First-principles data

We ran PET-MAD-S 1.6 (machine-learned potential) on MgBe2H6 (space group C222, orthorhombic) and found that its E_form is -0.05 eV/atom.
When TlLiNiF4 (space group I4mm) is calculated with PET-OMat-S (machine-learned potential), the average volume per atom is 16.4 Å³ per atom.
We ran HSE06@PBE on WMoO6 (space group Pm) (+1.5% shear strain between [100] and [010]) and found that its calculated direct gap E_g,dir is 3.900 eV.
We ran DFT (PBE) on TiVO4 (space group Cmmm, orthorhombic) (ε_[010] = -1%, uniaxial) and found that its a-axis length is 6.512 Å, its lattice constant b is 6.512 Å, its lattice parameter c is 2.916 Å, its volumetric mass density is 4.373 g/cc, its mean nearest-neighbour (NN) spacing is 1.937 Å and its smallest first-neighbour distance of titanium is 1.949 Å.
We ran DFT (r2SCAN) on ZnAu2PbSn2 (space group R3m, rhombohedral) and found that its E_form is -0.10 eV/atom.
When Cs3LuCl3Br3 (space group R3m, rhombohedral) (under 1 GPa pressure) is calculated with DFT (PBEsol), the dilatation ΔV/V is -7.401 %.
We ran DFT (LDA) on Cu3Co (space group Cmmm, orthorhombic) and found that its average volume per atom is 10.7 Å³ per atom.
We ran MACE-MPA-0 (machine-learned potential) on NaLiO (space group P63/mmc, hexagonal) and found that its average volume per atom is 11.0 Å³ per atom.
We ran r²SCAN+rVV10 on PbGe2C (space group P3m1, trigonal) (under 2 GPa pressure) and found that its average volume per atom is 18.7 Å³ per atom.
We ran DFT (PBE) on ordered Ga0.2Al0.8As0.8Sb0.2 (space group R3m, rhombohedral) (under biaxial strain of -0.8% in the (0001) plane) and found that its E_strain is 1.387 meV per atom and its mean in-plane stress (negative in compression) is -1.110 GPa.
When Ti3NbAl2C2 (space group P-3m1) (P-3m1 order with 0% unlike pairs) is calculated with DFT (LDA), the E_form is -0.72 eV/atom.
When EuPdCdCu (space group F-43m, cubic) is calculated with MACE-MPA-0 (machine-learned potential) (remark: without LO-TO splitting), the highest optical phonon frequency at Γ is 116 1/cm.
When ordered Sn0.5GeSi1.5N4 (space group C2, monoclinic) is calculated with DFT (PBE), the conduction-band effective mass is 0.29 mₑ.
When hexagonal GeSb2Te4 is calculated with PET-OMAD-S (machine-learned potential), the average volume per atom is 28.8 Å³ per atom.
When corundum-type In2O3 (space group R-3c, rhombohedral) is calculated with DFT (PBE), the average volume per atom is 13.2 Å³ per atom. Experiment gives it a volume of 12.61 Å³/atom (diffraction).
We ran DFT (PBEsol) on Cu2NiSe3 (space group P-6m2, hexagonal) and found that its magnetic moment is 0.02 μB per atom.
We ran rev-vdW-DF2 on HfSi3C2Ge2 (space group P3m1) and found that its average volume per atom is 15.1 Å³ per atom.
We ran r²SCAN+rVV10 on SnPtTe4 (space group P-3m1) (remark: doubtful: it includes the strain energy of another functional's geometry) and found that its E_form is -0.29 eV/atom.
We ran MACE-MPA-0 (machine-learned potential) on AuBiP2O7 (space group C2, monoclinic) and found that its E_form is -1.80 eV/atom.
When SiO2 (space group I41/amd) (-2.4% uniaxial strain along [100]) is calculated with RPBE, the lowest zone-center optical phonon frequency (negative if imaginary) is 324.0 1/cm.
When GeC (space group Cm, monoclinic) is calculated with DFT (PBE), the average volume per atom is 12.5 Å³ per atom.
We ran r²SCAN+rVV10 on W3Ti5Si6Ge2 (space group Pmm2, orthorhombic) and found that its density of states within about 0.4 eV of the Fermi energy is 0.429 states/eV per atom.
When AgCuSn2 (space group Pnnm) is calculated with SevenNet-0 (machine-learned potential) (remark: doubtful: it relaxed to a cell whose proportions differ from the given one's by over 8%), the E_form is 0.01 eV/atom.
We ran DFT (PBEsol) on MnFe3N (space group P4/mmm, tetragonal) (+6.75% [001]/[110] shear strain) and found that its density of states within about 0.2 eV of the Fermi energy is 1.105 states/eV per atom, its DOS spin polarization near E_F is -30.44 %, its maximum site-projected spin moment is 2.935 μB, its E_strain is 7.860 meV per atom and its shear stress component is 3.485 GPa.